Ba2CaAs2 (Cmc21) (+3.6% biaxial strain in the (001) plane, other dimensions held) was studied in PBEsol, where its calculated direct band gap equals 1.004 eV.
B2 RuTi was studied in PBE, where its formation energy per atom equals -0.73 eV atom⁻¹. When it is measured, the formation enthalpy is -154 kJ/mol (by calorimetry).
Within PBEsol, 4H-MnO3Sr (remark: not the ground state) is found to have a calculated bandgap energy of 0.24 eV. When MnO3Sr (4H hexagonal perovskite, P63/mmc) is measured, the band gap is 2.5 eV (film, UV-Vis transmission).
PtPdSi2 (Cc) was studied in LDA, where its average DOS within approximately ±0.4 eV of the Fermi level equals 0.244 states/eV per atom and its relative energy vs. P21/m ordering equals 2.989 meV/atom.
CNbTa (No. 156) was studied in LDA, where its average DOS within approximately ±0.2 eV of the Fermi level equals 0.327 states/eV per atom and its average Fermi velocity equals 3.392 10⁵ m/s.
Within PW91, Cu2Pt3 (No. 164) is found to have an average DOS within approximately ±0.2 eV of the Fermi level of 1.333 states/eV per atom.
MoSSe (No. 164) was studied in optB86b-vdW, where its calculated bandgap energy equals 0.68 eV. Experiment gives MoSSe (P3m1) an optical gap of 1.78 eV (film, 1 layer, 0 K, photoluminescence of the neutral exciton).
Within LDA, Y2ScInN4 (Cmme) (remark: doubtful: it includes the strain energy of another functional's geometry) is found to have a formation energy per atom of -1.79 eV atom⁻¹.
ordered W0.875Mo0.125 (No. 115) (uniaxial strain ∥ [001]: -1.6%) was studied in PBE, where its a-axis length equals 5.101 Å, its c-axis length equals 4.984 Å, its density ρ equals 17.70 g/cm3, its nearest-neighbor distance averaged over all atoms equals 2.597 Å, its shortest center-to-vertex distance in the W coordination polyhedron equals 2.492 Å and its d_max from W to its first coordination shell equals 3.114 Å.
Within r2SCAN, NiO4W (No. 13) (-3.6% strain along [001], no Poisson relaxation) is found to have an electron band mass of 1.10 mₑ.
BGaK2O4 (No. 216) (pressurized to 2.5 GPa) was studied in HSE06@PBE, where its calculated direct band gap equals 5.379 eV.
Within HSE06, ordered K0.5Li0.5Se (No. 194) is found to have a calculated direct band gap of 1.239 eV.
CaHgMg2O4 (No. 160) (pressurized to 20 GPa) was studied in PBE+D3(BJ), where its electron band mass equals 0.44 mₑ.
A 2D sheet of MoSSe3Te2W2 was studied in PW91, where its electron band mass equals 0.54 mₑ.
Ga7AlP3As5 (Cm) was studied in r2SCAN+D3(BJ), where its directionally averaged hole effective mass (harmonic mean) equals 0.188 mₑ.
Hf2Si2PBr (P4mm) was studied in PET-OMAD-S (machine-learned potential), where its single-crystal elastic constant C44 equals 92.52 GPa.
NbO4Ti (No. 31) was studied in MACE-MPA-0 (machine-learned potential), where its mean atomic volume equals 11.5 Å³ per atom.
Within PBEsol, Pb2ScNbO6 (Amm2) is found to have a formation energy per atom of -2.37 eV atom⁻¹.
Hf2NbO8Ti (No. 65) (under biaxial strain of +1.6% in the (001) plane) was studied in PBEsol (remark: doubtful), where its average DOS within approximately ±0.4 eV of the Fermi level equals 0.305 states/eV per atom and its spin polarization around the Fermi energy equals 47.50 %.
B5N2P3 (No. 160) was studied in PBEsol, where its directionally averaged hole effective mass (harmonic mean) equals 0.317 mₑ.
Within PET-OMat-S (machine-learned potential), IrSi2Ti (No. 31) is found to have an isotropic shear modulus μ (Hill approximation) of 63.41 GPa and an aggregate Young's modulus Y (VRH) of 168.3 GPa.
Within PBEsol, Li2ZrWO6 (R3) (-1.5% biaxial strain in the (0001) plane) is found to have a calculated bandgap energy of 3.21 eV.
LiMoTa2 (No. 225) was studied in PBE (remark: without LO-TO splitting), where its highest optical phonon frequency at Γ equals 454 cm⁻¹.
Cd7Se2Te5 (No. 160) was studied in PET-OMat-S (machine-learned potential), where its single-crystal elastic constant C44 equals 11.92 GPa, its Poisson's ratio from the Hill-averaged bulk and shear moduli equals 0.332, its vL (polycrystal) equals 3.177 km/s, its polycrystalline transverse sound velocity equals 1.592 km/s and its elastic Debye temperature θD equals 163.4 K.